{"compound": "YCo", "space_group": "Cmcm", "method": "PBEsol+DMFT", "largest lasting moment of a d shell in the paramagnet [μB]": 0.254, "largest instantaneous moment of a d shell [μB]": 1.459, "mass enhancement of the quasiparticles": 1.415}
{"compound": "C14H10N4O4", "space_group": "P-1, #2", "method": "r²SCAN+D3(BJ)", "volume [Å³/atom]": 10.1, "experimental value": "volume = 10.53 Å³/atom (298 K, diffraction)"}
{"compound": "O6 Pt3 Tc1", "space_group": "Cmmm, #65", "system": "biaxial ε∥ = +1.5%, (010) plane", "method": "r²SCAN+SOC", "density of states within about 0.2 eV of the Fermi level [states/eV per atom]": 0.298, "energy relative to the unstrained cell [meV/atom]": 6.300, "mean in-plane stress, positive in tension [GPa]": 5.948}
{"compound": "O6 Pt3 Re1", "space_group": "Cmmm, #65", "method": "r²SCAN", "volume [Å³/atom]": 11.4}
{"compound": "Al4 Ge1 O4", "space_group": "Cmc2_1, #36", "method": "LDA", "calculated band gap [eV]": 2.34}
{"compound": "Cu3 Mg5", "space_group": "Cmmm, #65", "method": "MACE-MPA-0 (machine-learned potential)", "shear modulus (Hill average) [GPa]": 24.22, "Young's modulus (Hill average) [GPa]": 63.15, "Poisson's ratio (Hill average)": 0.304, "longitudinal speed of sound in a polycrystal [km/s]": 4.772, "transverse speed of sound in a polycrystal [km/s]": 2.534, "elastic Debye temperature [K]": 326.7}
{"compound": "MnAuCu", "space_group": "I4mm", "method": "GGA-PBEsol", "volume [Å³/atom]": 14.1}
{"compound": "Al1 Lu1 Pt2", "space_group": "Fm-3m, #225", "method": "HSE", "density of states within about 0.2 eV of the Fermi level [states/eV per atom]": 0.344, "mean Fermi velocity [10⁵ m/s]": 9.706}